According to r2SCAN+rVV10, Lu4Zr3O12 (P-1, No. 2) has a heat of formation of -3.9 eV per atom. According to r2SCAN+rVV10, BaCaMgP2 (Cmc21) has a heat of formation of -1.3 eV per atom. According to r2SCAN meta-GGA, ordered Sr0.5Ca0.5P (P-62m, No. 189) has a heat of formation of -1.3 eV per atom. According to r2SCAN+rVV10, PrGaTe2 (P21/m, No. 11) has a heat of formation of -1.2 eV per atom. At the r2SCAN meta-GGA level, CuMg2AlTe4 (I-42m, No. 121) shows a heat of formation of -0.7 eV per atom. According to r2SCAN+rVV10, Cu3GeH (Pm-3m, No. 221) has a heat of formation of 0.2 eV per atom. According to r2SCAN meta-GGA, Ag4GeTe4 (Cmcm, No. 63) has a heat of formation of -0.1 eV per atom. At the r2SCAN+rVV10 level, ordered Hg0.2Cd0.8Te (R3m, No. 160) shows a heat of formation of -0.4 eV per atom. According to r2SCAN meta-GGA, In2Ti2O7 (C2/m, No. 12) has a heat of formation of -2.6 eV per atom. At the r2SCAN+U level, CrP2O7 (P21, No. 4) shows a heat of formation of -2.3 eV per atom. At the r2SCAN meta-GGA level, epsilon-Ti2N (P42/mnm) (no spin) shows a heat of formation of -1.5 eV per atom. In experiments on Ti2N (P42/mnm), the formation enthalpy is -397.4 kJ/mol, or -1.373 eV/atom (handbook value quoted as experimental). According to r2SCAN+U, Sr3Fe3SbSi2O14 (P321) has a heat of formation of -2.6 eV per atom.